Simulation summary

Ag6 Cl8 Mg1 in Fm-3m, +1.6% biaxial strain parallel to (110)
functional: GFN1-xTB (tight binding)
mean atomic volume: 22.4 Å³/atom

GeBiSbSe4 in I-4m2
functional: DFT (PBEsol)
mean atomic volume: 26.0 Å³/atom

Mg2SSe in P4/mmm, +1.5% uniaxial strain along [110]
functional: DFT (PBEsol)
mean atomic volume: 19.0 Å³/atom

Fe1 Ni1 Pd1 Pt1 in Pmmm, 8 GPa
functional: DFT (PBE)
mean atomic volume: 13.1 Å³/atom

Co2 Ge1 Mn1 in Fm-3m
functional: DFT (PBEsol)
mean atomic volume: 11.3 Å³/atom

Al4 Ga1 In1 N6 in P3m1
functional: PET-OMat-S (machine-learned potential)
mean atomic volume: 11.7 Å³/atom

ordered Zr0.5Ti0.5TaSi2 in Pmm2, +1.5% [010] uniaxial strain
functional: DFT (PBE)
mean atomic volume: 16.3 Å³/atom

Eu4Ag3InAs4 in P-6m2, at 1.5 GPa
functional: DFT-LDA
mean atomic volume: 21.6 Å³/atom

ordered Sn0.5Si0.5O2 in P21, +3% biaxial strain parallel to (001)
functional: DFT (PBE)
mean atomic volume: 19.3 Å³/atom

Hf1 N3 Ta1 Ti1 in P3m1
functional: WC
mean atomic volume: 10.5 Å³/atom

hcp platinum
functional: PET-MAD-S 1.6 (machine-learned potential)
mean atomic volume: 15.5 Å³/atom
measured: Pt (Fm-3m): volume 15.09 Å³/atom (diffraction)

ordered Ca0.5Sr0.5TiO3 in Pmm2, +1.5% [100] uniaxial strain
functional: PBE+U
mean atomic volume: 12.3 Å³/atom